Calculated properties

GeO2 (P-3m1) by PBE+D3 → theoretical band gap Eg 3.0 eV; vs measured: GeO2 (rutile, P42/mnm): band gap 4.6 eV (single crystal, spectroscopic ellipsometry)
NbSi6C7 (R3m) by SevenNet-0 (machine-learned potential) (remark: without LO-TO splitting) → highest phonon wavenumber at q = 0 (without LO–TO splitting) 837 cm-1
Nb3Rh (Pm-3n), +3% uniaxial strain along [110] by PBE → theoretical band gap Eg 0.0 eV; vs measured: unstrained Nb3Rh (Pm-3n): band gap 0 eV (a metal, no gap)
MgCdZn2O4 (Amm2), ε_biax = -2.4% in the (001) plane by PBE → electron band mass 0.18 mₑ
bixbyite In2O3 by r2SCAN → cell parameter a 10.18 Å, density ρ 6.995 g/cm^3, average distance from each atom to its closest neighbor 2.144 Å; vs measured: a = 10.14 Å (cubic), density 7.179 g/cm³ (D5_3)
TiPtSi (Pnma), -4.5% biaxial strain in the (001) plane, other dimensions held by PET-MAD-S 1.6 (machine-learned potential) → lowest optical-branch frequency at the BZ center (negative for an imaginary mode) 90.05 cm-1
BaCoAgIn2 (I4mm) by PBEsol (remark: doubtful) → largest on-site spin moment 0.433 μ_B
CaCO3 (P321) by HSE06@PBE → theoretical band gap Eg 7.1 eV
Ga2BiAlO6 (Cm) by SevenNet-0 (machine-learned potential) → average volume per atom 12 Å³/atom
CuAlCr4S8 (F-43m), ε_biax = -0.5% in the (111) plane by MACE-MPA-0 (machine-learned potential) → average volume per atom 18 Å³/atom
SrFeO2 (P4/mmm), ε_biax = +1.6% in the (001) plane by PBEsol → average volume per atom 13 Å³/atom; vs measured: unstrained SrFeO2 (P4/mmm): volume 13.84 Å³/atom (diffraction)
NiTi2S2Se2 (Cm), uniaxially strained by -1% along [100] by GFN1-xTB (tight binding) (remark: doubtful: it relaxed to a cell whose proportions differ from the given one's by over 8%) → average volume per atom 18 Å³/atom
MoCo2B4 (Immm), ε_biax = +1.5% in the (010) plane by AM05 → near-Fermi-level density of states (DOS, window half-width ≈ 0.2 eV) 0.267 states/eV per atom, ΔE vs. the undeformed cell 6.987 meV per atom, direction-averaged in-plane stress σip (positive for tension) 9.288 GPa
NaTiO3 (P4mm) by PW91 → near-Fermi-level density of states (DOS, window half-width ≈ 0.2 eV) 0.616 states/eV per atom, elastic stiffness c11 141.5 GPa, elastic stiffness c12 47.60 GPa, elastic stiffness c13 38.84 GPa, elastic stiffness c33 59.26 GPa, elastic stiffness c44 3.78 GPa
HfNbTi2O8 (Cm), ε_biax = -0.8% in the (100) plane by SevenNet-l3i5 (machine-learned potential) → average volume per atom 13 Å³/atom
Ba2ZrRuO6 (Fm-3m), ε_biax = -2% in the (001) plane by SevenNet-0 (machine-learned potential) → average volume per atom 14 Å³/atom
Ba2HfZrO6 (P4/mmm), at 3 GPa by PBEsol → lowest optical-branch frequency at the BZ center (negative for an imaginary mode) 84.96 cm-1, average high-frequency dielectric constant 4.833, mean long-wavelength refractive index 2.199, optical birefringence (extraordinary minus ordinary) -0.001
WSeTe, free-standing 2D crystal by HSE06 (remark: doubtful) → ionization potential 5.6 eV
TiRu2Al (P4/mmm), +3% uniaxial strain along [001] by r2SCAN+D3(BJ) → average volume per atom 14 Å³/atom
Cd2Hg2SeTe3 (R3m), ε_biax = +0.75% in the (0001) plane by r2SCAN → ΔE vs. the undeformed cell 0.858 meV per atom, direction-averaged in-plane stress σip (positive for tension) 0.539 GPa
Sn2Pb3SSe4 (Cm) by LDA → enthalpy of formation -0.6 eV per atom
Mn3HgSeSTe2 (P3m1) by WC → largest on-site spin moment 4.245 μ_B
SiCO4 (P2), ε_biax = +3% in the (001) plane by SevenNet-0 (machine-learned potential) → ΔE vs. the undeformed cell 9.533 meV per atom, direction-averaged in-plane stress σip (positive for tension) 4.971 GPa
MgCd2ZnS4 (P3m1) by PBE → orientationally averaged effective hole mass (harmonic average) 0.472 mₑ
GeCrTe3, sheet, +0.8% biaxial strain in its plane by PBEsol → net spin moment 0.6 μB per atom
La3Si2N3O4 (Immm), ε_biax = +2.25% in the (001) plane by PBE → longest Si–X distance (X = first-shell neighbor) 1.917 Å, strain along the (001) plane normal -2.760 %
ordered Sc0.8Al0.2N (C2/m) by PET-MAD-S 1.6 (machine-learned potential) → lowest optical-branch frequency at the BZ center (negative for an imaginary mode) 212.4 cm-1
NiPt (P4/mmm), fixed NiFe cell by r2SCAN (remark: doubtful) → elastic stiffness c44 219.1 GPa, polycrystalline Poisson's ratio ν (Hill average) 0.340, polycrystalline longitudinal sound velocity 6.314 km s⁻¹, transverse sound velocity vt of the polycrystalline aggregate 3.107 km s⁻¹, Debye temperature from elastic wave velocities 465.0 K
Na2Li6CrO6 (P6_3cm) by PBE+U → cell parameter a 6.014 Å, length of lattice vector c 10.52 Å
Sc2Ti2O7 (C2/m) by r2SCAN (remark: doubtful) → orientationally averaged effective hole mass (harmonic average) 1.373 mₑ
NbW2C3 (P6_3/mmc) by WC → theoretical band gap Eg 0.0 eV
CoNiGeSi (P2_1), ε_biax = -1% in the (001) plane by PBEsol → near-Fermi-level density of states (DOS, window half-width ≈ 0.2 eV) 0.432 states/eV per atom, ΔE vs. the undeformed cell 2.102 meV per atom, direction-averaged in-plane stress σip (positive for tension) -2.795 GPa